DFT-r2SCAN gives gallium niobate (GaNbO4) (space group C2/m) a density of 5.021 g/cm³, a mean nearest-neighbour distance of 1.885 Å, a lattice parameter a of 12.51 Å, a unit cell dimension b of 3.797 Å, a c-axis lattice parameter of 6.631 Å and a conventional unit cell angle β of 107.9 °. In the lab, it shows a = 12.66, b = 3.792, c = 6.615 Å (diffraction, on the paper's own axes). DFT-r2SCAN predicts that CaSnS2 (space group P4/mmm) has a density of 3.869 g/cm³, a mean nearest-neighbour distance of 2.879 Å, a lattice parameter a of 4.076 Å, a c-axis lattice parameter of 5.759 Å and an average distance from the S site to its 6 nearest neighbors of 2.881 Å. DFT-r2SCAN predicts that Ga2AlPTe3 (space group Cm) has a density of 4.926 g/cm³, a mean nearest-neighbour distance of 2.494 Å, a lattice parameter a of 13.59 Å, a unit cell dimension b of 4.077 Å, a c-axis lattice parameter of 7.144 Å and a conventional unit cell angle β of 98.88 °. DFT-r2SCAN predicts that ilmenite-type SnTiO3 (space group R-3) has a density of 4.478 g/cm³, a lattice parameter a of 5.084 Å, a c-axis lattice parameter of 21.33 Å and an average distance from the Sn site to its 6 nearest neighbors of 2.801 Å. When it is measured, a = 5.075 Å (powder X-ray diffraction). DFT-r2SCAN predicts that Ti3Mo3C4N2 (space group P4mm) has a density of 6.981 g/cm³, a mean nearest-neighbour distance of 2.122 Å, a lattice parameter a of 3.052 Å, a c-axis lattice parameter of 12.96 Å and an average distance from the Mo site to its 6 nearest neighbors of 2.160 Å. DFT-r2SCAN gives WNi2 (space group Immm) a density of 13.73 g/cm³, a mean nearest-neighbour distance of 2.533 Å, a lattice parameter a of 2.636 Å, a unit cell dimension b of 3.608 Å, a c-axis lattice parameter of 7.660 Å and an average distance from the W site to its 12 nearest neighbors of 2.584 Å. DFT-r2SCAN gives Zr2Cu4ZnAl (space group P-3m1) a density of 7.240 g/cm³, a mean nearest-neighbour distance of 2.553 Å, a lattice parameter a of 4.203 Å, a c-axis lattice parameter of 7.932 Å and an average distance from the Cu site to its 11 nearest neighbors of 2.678 Å. DFT-r2SCAN predicts that BaRh2Cu (space group R-3m) has a density of 7.438 g/cm³, a mean nearest-neighbour distance of 2.637 Å, a lattice parameter a of 4.378 Å, a c-axis lattice parameter of 16.41 Å and an average distance from the Cu site to its 6 nearest neighbors of 2.536 Å. DFT-r2SCAN gives InGa2PSb2 (space group P3m1) a density of 5.240 g/cm³, a mean nearest-neighbour distance of 2.550 Å, a lattice parameter a of 4.277 Å, a c-axis lattice parameter of 10.57 Å and an average distance from the Sb site to its 4 nearest neighbors of 2.697 Å. DFT-r2SCAN gives Ta2Au3 (space group P4/nmm) a density of 18.19 g/cm³, a mean nearest-neighbour distance of 2.829 Å, a lattice parameter a of 3.431 Å, a c-axis lattice parameter of 14.78 Å and an average distance from the Ta site to its 10 nearest neighbors of 2.868 Å. DFT-r2SCAN gives LaFeGe (space group I41md) (remark: not the ground state) a density of 6.500 g/cm³, a mean nearest-neighbour distance of 2.710 Å, a lattice parameter a of 4.299 Å, a c-axis lattice parameter of 14.78 Å and an average distance from the Fe site to its 3 nearest neighbors of 2.473 Å. DFT-r2SCAN gives Hf3CN2 (space group I4/mmm) a density of 13.49 g/cm³, a mean nearest-neighbour distance of 2.257 Å, a lattice parameter a of 3.213 Å, a c-axis lattice parameter of 13.72 Å and an average distance from the Hf site to its 6 nearest neighbors of 2.278 Å. DFT-r2SCAN predicts that CdB2TiO6 (space group R-3) has a density of 4.570 g/cm³, a mean nearest-neighbour distance of 1.529 Å, a lattice parameter a of 4.791 Å, a c-axis lattice parameter of 15.24 Å and an average distance from the Ti site to its 6 nearest neighbors of 1.962 Å. DFT-r2SCAN predicts that InGa2As3 (space group Imm2) has a density of 5.403 g/cm³, a mean nearest-neighbour distance of 2.481 Å, a lattice parameter a of 4.104 Å, a unit cell dimension b of 12.32 Å, a c-axis lattice parameter of 5.823 Å and an average distance from the As site to its 4 nearest neighbors of 2.519 Å. DFT-PBEsol predicts that lithium cyanide (LiCN) (space group R3m) has a density of 1.301 g/cm³, a mean nearest-neighbour distance of 1.494 Å, a lattice parameter a of 3.480 Å, a c-axis lattice parameter of 12.04 Å and an average distance from the Li site to its 6 nearest neighbors of 2.339 Å. When LiCN (orthorhombic, Pnma) is measured, the density is 1.0755 g/cm³. DFT-r2SCAN gives Hf2Ru (space group I4/mmm) a density of 13.74 g/cm³, a mean nearest-neighbour distance of 2.798 Å, a lattice parameter a of 3.249 Å, a c-axis lattice parameter of 10.48 Å and an average distance from the Hf site to its 14 nearest neighbors of 3.096 Å.